Computed values

crystal; symmetry; case; functional; remark; result; measured
La2SnBr2; P-3m1; -; r2SCAN+D3(BJ); -; lowest zone-center optical phonon frequency (negative if imaginary) 58.55 cm^-1; -
K4WO5; I4; +2% biaxial strain parallel to (110); PET-OMat-S (machine-learned potential); -; V/N 19 A^3/atom; -
Al4N2AsSb; Pmm2; -1% biaxial strain parallel to (100); r2SCAN; -; electronic DOS in a window of about ±0.2 eV centered on the Fermi energy 0.213 states/eV per atom; -
CdZn5S5Se; P3m1; -; PBEsol; without LO-TO splitting; highest-frequency Γ mode without LO–TO splitting 343 cm^-1; -
C5H4N2O3Se2; P-1; at 6 gigapascals; PBEsol+D3; -; calculated lowest direct bandgap 2.005 eV; -
LaIrAs; I41md; uniaxially strained by -3% along [100]; r2SCAN; -; "energy relative to the unstrained structure 4.997 meV per atom; tension-positive uniaxial stress -2.562 GPa"; -
cesium hexafluoroiridate(IV); Fm-3m; -; SevenNet-0 (machine-learned potential); without LO-TO splitting; highest-frequency Γ mode without LO–TO splitting 552 cm^-1; -
Y2AuMg; Fm-3m; on the lattice of Y2AuZn; HSE06; -; calculated electronic band gap 0.0 eV; -
Pd10SeS7; P1; -; r2SCAN; -; V/N 17 A^3/atom; -
Ir4In3Sn3; P2/m; -; HSE06; -; incompressibility 158 GPa; -
Li2LaRuO6; Fm-3m; -; BEEF-vdW; -; electronic DOS in a window of about ±0.2 eV centered on the Fermi energy 0.450 states/eV per atom; -
Ru2Pt3Ag3; Pmm2; -; PBEsol+DMFT; -; calculated electronic band gap 0.0 eV; -
C6H6N2O2Se; P-1; -; r2SCAN+rVV10; -; average electron effective mass 2.22 m₀; -
C6H3Cl3; C2/c; -0.8% biaxial strain parallel to (001); HSE06+D3; -; "first-shell H bond distance (max.) 1.082 Å; ε_⊥ (normal to the (001) plane) 0.742 %"; -
La4IrRh3Au2; Cm; uniaxially strained by +2.25% along [100]; r2SCAN; -; "electronic DOS in a window of about ±0.2 eV centered on the Fermi energy 0.645 states/eV per atom; energy relative to the unstrained structure 2.290 meV per atom; tension-positive uniaxial stress 1.378 GPa"; -
Mo3Fe; Pm-3n; -; HSE06; -; V/N 15 A^3/atom; -
rutile tantalum dioxide; -; -3.6% biaxial strain parallel to (110); PBEsol; -; V/N 11 A^3/atom; unstrained TaO2 (I41/a): volume = 11.31 Å³/atom (diffraction)
C10H10Br2CdN6O2; P-1; cell parameters taken from C10H10Cl2CdN6O2; HSE06+D3(BJ); -; calculated electronic band gap 3.2 eV; -
Sc5Bi; Cmmm; -; PET-MAD-S 1.6 (machine-learned potential); -; "Hill shear modulus 34.26 GPa; Young's modulus (Voigt–Reuss–Hill average) 86.23 GPa; ν (Hill average) 0.259; longitudinal sound velocity v_l (polycrystalline) 4.610 km/s; aggregate shear-wave velocity V_S 2.630 km/s; θ_D^el 300.7 K"; -
CrRh6Ru; P4/mmm; -; SevenNet-l3i5 (machine-learned potential); -; "Hill shear modulus 104.6 GPa; Young's modulus (Voigt–Reuss–Hill average) 276.4 GPa; elastic stiffness constant C11 334.3 GPa; elastic stiffness constant C12 209.8 GPa; elastic stiffness constant C13 219.7 GPa; elastic stiffness constant C33 344.8 GPa"; -
Y3BiO6; R-3; -; PBEsol; -; V/N 15 A^3/atom; -
ZrCuAl; Imma; -; LDA; -; electronic DOS in a window of about ±0.2 eV centered on the Fermi energy 1.156 states/eV per atom; -
V4HfSiN2; P-6m2; -; r2SCAN+rVV10; -; V/N 12 A^3/atom; -
SnZr3S4Se4; P3m1; -; r2SCAN+D3(BJ); -; electronic DOS in a window of about ±0.4 eV centered on the Fermi energy 0.136 states/eV per atom; -
Sr2PtAg; R3m; -; PET-MAD-S 1.6 (machine-learned potential); -; lowest zone-center optical phonon frequency (negative if imaginary) 66.49 cm^-1; -
Au6CdPb; Pmm2; -; PBEsol; -; V/N 19 A^3/atom; -
BiSbTe3; Cc; -; MACE-MPA-0 (machine-learned potential); -; lowest zone-center optical phonon frequency (negative if imaginary) 28.58 cm^-1; -
CrPt2Cd; P4/mmm; -; BEEF-vdW; -; V/N 16 A^3/atom; -
BaZnBiH; P3m1; -; PBEsol; -; "Hill shear modulus 29.31 GPa; Young's modulus (Voigt–Reuss–Hill average) 71.20 GPa; elastic stiffness constant C11 99.94 GPa; elastic stiffness constant C12 25.88 GPa; elastic stiffness constant C13 22.37 GPa"; -
NbW3S3Se5; P3m1; -; GFN1-xTB (tight binding); doubtful: it relaxed to a cell whose proportions differ from the given one's by over 8%; V/N 18 A^3/atom; -
Pd3Cu7; C2/m; uniaxial ε_[001] = +2.4%, ε_⊥ = 0; r2SCAN; -; calculated electronic band gap 0.0 eV; -
Mo2ReSnS8; Pm; -; BEEF-vdW; doubtful: it includes the strain energy of another functional's geometry; formation enthalpy -0.4 eV atom⁻¹; -